Computed values

Experimentally, Ir3Zr (Pm-3m) has a volume of 15.33 Å³/atom (diffraction). Cu3Au-type Ir$_{3}$Zr was studied in r2SCAN, where its volume equals 15.5 Å³ per atom.
Within PET-OMat-S+D3(BJ) (machine-learned potential), AlB4N5 in Imm2 (+2% biaxial strain in the (001) plane) is found to have a volume of 6.8 Å³ per atom.
Within r2SCAN+D4, In2Al2PAs3 in P-4m2 (+2% biaxial strain in the (110) plane) is found to have a volume of 25.1 Å³ per atom.
Within PET-MAD-S 1.6 (machine-learned potential), NaRhS2 in R-3m is found to have a volume of 17.6 Å³ per atom.